First-principles data

Calculations on La2YCBi in P4/mmm with r2SCAN+rVV10 yield an ε″ (interband, 3 eV) of 12 and an ε″ (interband, 5 eV) of 7.5.
Calculations on In2Pd8Hf in #12 with DFT (r2SCAN) yield a Bader partial charge averaged over Hf sites of 1.87 e, a Bader partial charge averaged over Pd sites of -0.41 e and a Bader partial charge averaged over In sites of 0.72 e.
With DFT (r2SCAN), we obtain for NbTi4N in #15 a nearest-neighbour Ti–N distance of 2.01 Å and a nearest-neighbour Ti–Nb distance of 2.73 Å.
Calculations on SnAg2La2Si in #156 with DFT (r2SCAN) yield a −ε′/ε″ (633 nm) of 0.01, a solar absorptivity of the opaque material of 48 %, a luminous transmittance T_lum for a 10 nm thin film of 28 %, a spectral extent of optical hyperbolicity of 0.00 eV and a mean interband ε″ (800–2500 nm) of 21.
With DFT (r2SCAN), we obtain for PdMo4Nb5 in #123 a Fermi-level density of states of 0.86 per eV per atom.
Calculations on LiRb2PO4 in #36 with DFT (r2SCAN) yield a m_h* along a of 2.4 m₀ and a m_h* along c of 10 m₀.
With r2SCAN+U, we obtain for TiFe2Ba3O9 in #164 a 300 K effective density of valence-band states N_V of 6.8e+19 per cm³, a VB1–VB2 splitting in the spin channel of the VBM of 0.03 eV and an energy spacing ΔE between the α- and β-spin valence-band tops of 0.23 eV.
With DFT (r2SCAN), we obtain for Na2LiIrH6 in P-3m1 a calculated direct band gap of 3.66 eV and a calculated E_gap with SO coupling of 3.34 eV.
Calculations on Co2PO5H in #58 with hybrid DFT (HSE06) yield a magnitude of the largest Co magnetic moment within atomic spheres of 2.61 μB.
Calculations on Nd2(C2O4)(HPO3)2·4H2O in #2 with DFT (r2SCAN) yield a cell volume per atom of 11.1 Å^3/atom. In the lab, Nd2(C2O4)(HPO3)2·4H2O (P-1) shows a volume of 11.29 Å³/atom (296 K, diffraction).
Calculations on GaPdNi in #62 with DFT (r2SCAN) yield a cell volume per atom of 13.1 Å^3/atom.
Calculations on Ag2AsO4 in #70 with DFT (r2SCAN) yield a resistivity–mean free path product along the worst axis of 201 ×10⁻¹⁶ Ω m² and a transport spin polarization of -100 %.